Simulation summary

Compound & Symmetry & Case & Method & Remark & Result & measured \\
\hline
VSi2 & - & (0001) film, about 10 Å thick & DFT (r2SCAN) & doubtful & work function Φ 4.08 eV & - \\
orthorhombic MnK2PI & Ima2, No. 46 & - & DFT (PBE) & not the ground state & max. atomic spin moment ms 3.963 μB & - \\
CsCl-type WTa & - & neutral vacant tungsten site, 32-atom cell, W-rich & PET-MAD-S 1.6 (machine-learned potential) & - & E_f 2.56 eV & - \\
trigonal LiGaS2 (lithium thiogallate) & P-3m1, No. 164 & - & PW91 & doubtful: it includes the strain energy of another functional's geometry & E_f -0.88 eV atom⁻¹ & - \\
orthorhombic NiHfSi2 & Pmn21, No. 31 & - & SevenNet-l3i5 (machine-learned potential) & - & K0 151 GPa & - \\
rhombohedral Sn2SeO3 & R-3m, No. 166 & arsenic-for-selenium substitution, 1 in 4 & DFT (PBEsol) & - & net μ_spin per cell 0.997 μB; max. atomic spin moment ms 0.278 μB & - \\
monoclinic Al6PSb5 & Pm, No. 6 & - & HSE06@PBE & - & computed band gap 1.19 eV & - \\
MgCdZnTe3 & P3m1 & neutral Te vacancy (next to 1 Cd and 3 Zn), 24-atom cell & DFT (PBE) & - & mean outward relaxation of the nearest neighbours around the defect -0.044 Å; maximum atomic displacement in the host lattice 1.293 Å & - \\
Ta2MoCo & Fm-3m & - & DFT-LDA & - & net magnetic moment μ 0.21 μB/atom & - \\
CdCl2-type cobalt chloride & - & sheet, 1 layer & LAK & - & ionization potential (IP) 7.02 eV & - \\
orthorhombic HInO2 & Pmn21, No. 31 & (100) surface, 6.7 Å film & r2SCAN+rVV10 & - & computed minimum vertical band gap 2.310 eV & HInO2 (Pmn21): optical gap = 3.7 eV (at an unstated temperature, by diffuse reflectance, on a powder) \\
SiO2 & Pna21 & (100) surface, 5.1 Å film & HSE06@PBE & - & computed minimum vertical band gap 7.466 eV & bulk SiO2 (P42/mnm): optical gap = 8.75 eV (single crystal, 290 K, optical absorption threshold) \\
monoclinic ZrHf2S6 & C2/m, No. 12 & sheet, 2 layers & optB88-vdW & - & reciprocal of the direction-averaged inverse hole effective mass 0.268 m0 & - \\
rhombohedral Al2O3 (alumina) & R3m, No. 160 & (11-20) surface, 9.1 Å film & HSE06@PBE & - & CBM depth below vacuum 2.83 eV & Al2O3 (phase not stated): electron affinity = 1 eV \\
ScAlO3 & R3c & Co substituting for Al, 12.5% Co & DFT-LDA & - & computed largest Eg near the Fermi energy 1.969 eV; computed HOMO-LUMO energy gap ΔEHL 1.274 eV & - \\
zinc-blende InP & F-43m & (110) surface, 10.4 Å film & HSEsol & - & CBM depth below vacuum 4.05 eV & electron affinity = 4.38 eV (single crystal, (110) face, photoelectric threshold minus gap) \\